Simulation summary

Calculations on a (110)-oriented BN surface [F-43m, no. 216] (5.1 Å thick) with PBE0@PBE yield an ionization potential (IP) of 7.80 eV. Calculations on V substituting for Ti (site 2 of 3) in Ti3WAl8 [Amm2] (1 in 9) with r²SCAN yield an energy of substitution of 0.76 eV. Calculations on a neutral Mo-on-W antisite in WMoS3Se [P3m1] (24-atom cell, from the pure elements) with PBE+D3(BJ) yield a defect formation energy of -0.29 eV. Calculations on the Mg-Ag compound MgAg2 [Immm, no. 71] with LDA yield a compression modulus of 99 GPa. Calculations on Al3InN4 [P-43m] with GGA-PBE yield a calculated density of 4.416 g/cm^3, an average nearest-neighbor distance of 1.953 angstrom, a lattice parameter a of 4.558 angstrom, a mean interatomic distance between indium and its 4 nearest neighbouring atoms of 2.129 angstrom and a mean interatomic distance between aluminum and its 4 nearest neighbouring atoms of 1.927 angstrom. Calculations on a neutral missing W atom (v_W) in WN (tungsten nitride) [P-3m1, no. 164] (calculated in a cell of 36 atoms) with GGA-PBEsol yield a density of states within about 0.4 eV of the Fermi energy of 0.409 states/eV per atom. Experimentally, InSe (layered, R3m) has an electron affinity of 4.45 eV (few layers). Calculations on a sheet of gamma-InSe [R3m] (2 layers) with LDA yield an electron affinity of 4.77 eV. With r2SCAN+D3(BJ), we obtain for an ultrathin sheet of Mo3S3Se7W2 [Cm, no. 8] (2 monolayers) an average nearest-neighbor distance of 2.466 angstrom, a thickness excluding van der Waals radii of 9.886 angstrom and a mean spacing of neighbouring layers of 6.463 angstrom. With GGA-PBEsol, we obtain for a neutral In vacancy (site 3 of 4) in Sc3In4GaBAl3N12 [P3] (24-atom cell) a cell spin magnetic moment of 3.004 μB and a highest spin moment of any atom of 0.547 μB. With PET-OMat-S (machine-learned potential), we obtain for the (0001) surface of NbCo3 [P63/mmc] (4.1 Å film) a surface energy of 2.31 J m-2. Calculations on a neutral H interstitial defect (H_i) in fcc Co (calculated in a cell of 27 atoms) with GGA-PBEsol yield a density of states within about 0.4 eV of the Fermi energy of 1.137 states/eV per atom, an electron spin polarization in an energy window around E_F of -48.62 %, a cell spin magnetic moment of 41.65 μB and a highest spin moment of any atom of 1.627 μB. With PET-MAD-S 1.6 (machine-learned potential), we obtain for an ultrathin sheet of Ga4In4S3SeTe4 an E_form of -0.55 eV per atom.